Within r²SCAN, ordered In<sub>0.75</sub>Ga<sub>0.25</sub>Se<sub>0.25</sub>S<sub>0.75</sub> (space group Pm) (biaxially strained by -1% in the (001) plane) is found to have an energy relative to the unstrained cell of 0.871 meV/atom and a mean in-plane stress, positive in tension of -0.571 GPa.
Ca4N2ClI (space group R-3m) (+1.2% biaxial strain in the (11-20) plane) was studied in HSE, where its lowest optical phonon at the zone centre (negative if imaginary) equals 57.99 cm⁻¹.
In experiments on unstrained BeO (P42/mnm), the volume is 6.97 Å³/atom (diffraction). Within r²SCAN, BeO (space group P4<sub>2</sub>/mnm) (biaxially strained by +3% in the (110) plane) is found to have a volume of 7.4 Å³/atom.
BaKAuF<sub>6</sub> (space group C2) was studied in HSE03 (remark: without LO-TO splitting), where its highest zone-center phonon equals 641 cm-1.
TiPt<sub>2</sub>Se<sub>3</sub>Te<sub>3</sub> (space group P3m1) (cell parameters taken from HfPt<sub>2</sub>Se<sub>3</sub>Te<sub>3</sub>) was studied in BEEF-vdW, where its density of states within about 0.2 eV of the Fermi level equals 0.281 states/eV per atom.
BaFeRhP<sub>2</sub> (space group I-4m2) (uniaxial ε_[001] = +1%, ε<sub>⊥</sub> = 0) was studied in r2SCAN+rVV10, where its density of states within about 0.2 eV of the Fermi level equals 0.371 states/eV per atom, its energy relative to the unstrained cell equals 0.786 meV/atom and its uniaxial stress, positive in tension equals 1.314 GPa.
NiZrF6 (space group Fm-3m) (+1.5% biaxial strain in the (001) plane, other dimensions held) was studied in r²SCAN (remark: without LO-TO splitting), where its highest zone-center phonon equals 643 cm-1.
Within GGA-PBEsol, Ag<sub>3</sub>AlGa<sub>2</sub>O<sub>6</sub> (space group C2/m) (uniaxial [001] strain of +1%) (remark: doubtful) is found to have a mean electronic relative permittivity of 6.234 and a long-wavelength refractive index (mean over directions) of 2.497.
Experiment gives In0.8Ga0.2Sb (alloy, F-43m) a band gap of 0.23 eV (polycrystal, 300 K, electrical and optical). ordered In<sub>0.8</sub>Ga<sub>0.2</sub>Sb (space group Imm2) was studied in HISS, where its computed band gap equals 0.58 eV.
Within GW (G₀W₀@PBEsol), ordered Mg<sub>0.8</sub>Zn<sub>0.2</sub>Se (space group R-3m) is found to have a computed band gap of 1.83 eV.
Within rVV10, Co<sub>5</sub>Ir (space group C2/m) is found to have a magnetic moment of 1.29 μB/atom.
Within SevenNet-l3i5 (machine-learned potential), ordered Mo<sub>0.375</sub>W<sub>0.625</sub> (space group C2) is found to have a lowest optical phonon at the zone centre (negative if imaginary) of 104.2 cm⁻¹.
CaCl2-type PtO<sub>2</sub> (uniaxial [001] strain of -1.5%) was studied in WC, where its energy relative to the unstrained cell equals 2.592 meV/atom and its uniaxial stress, positive in tension equals -5.191 GPa.
Within HSE, AgO (space group P4<sub>2</sub>/mmc) is found to have a density of states within about 0.2 eV of the Fermi level of 0.294 states/eV per atom and a mean Fermi velocity of 4.835 10⁵ m/s.
YCuC<sub>2</sub> (space group Amm2) was studied in MACE-MPA-0 (machine-learned potential), where its lowest optical phonon at the zone centre (negative if imaginary) equals 126.8 cm⁻¹.
Within HSE06+D3(BJ), GdHAt<sub>2</sub> (space group P6<sub>3</sub>/mmc) (remark: doubtful: it includes the strain energy of another functional's geometry) is found to have a formation energy of -1.41 eV/atom.
In3GaNP2As (space group Pm) was studied in HSE03, where its computed band gap equals 0.00 eV.
VIr<sub>3</sub> (space group Pmmn) was studied in GGA-PBEsol, where its formation energy equals -0.46 eV/atom.
Ag<sub>3</sub>Y<sub>6</sub>Al<sub>2</sub>In (space group Immm) was studied in r²SCAN, where its lowest optical phonon at the zone centre (negative if imaginary) equals 28.72 cm⁻¹.
Pt2InF8 (space group C2/m) was studied in r²SCAN, where its lattice constant a equals 8.441 Å, its lattice constant b equals 6.956 Å, its lattice constant c equals 5.797 Å, its density equals 6.505 g/cm³, its mean distance to the nearest neighbour equals 1.979 Å and its β of the conventional cell equals 99.82 °.
Within GGA-PBEsol, Pb<sub>2</sub>Te<sub>5</sub> (space group C2/m) is found to have a volume of 34.1 Å³/atom.
Within MACE-MPA-0 (machine-learned potential), VWRhAg (space group Pmmm) (remark: doubtful: it relaxed to a cell whose proportions differ from the given one's by over 8%; without LO-TO splitting) is found to have a highest zone-center phonon of 222 cm-1.
Within LDA, CaMgZnAl (space group F-43m) (at 3 GPa) (remark: without LO-TO splitting) is found to have a highest zone-center phonon of 286 cm-1.
TeSe<sub>2</sub> (space group C2) (uniaxial [010] strain of -2%) was studied in rVV10 (remark: doubtful: it relaxed to a cell whose proportions differ from the given one's by over 8%), where its lowest optical phonon at the zone centre (negative if imaginary) equals 94.43 cm⁻¹.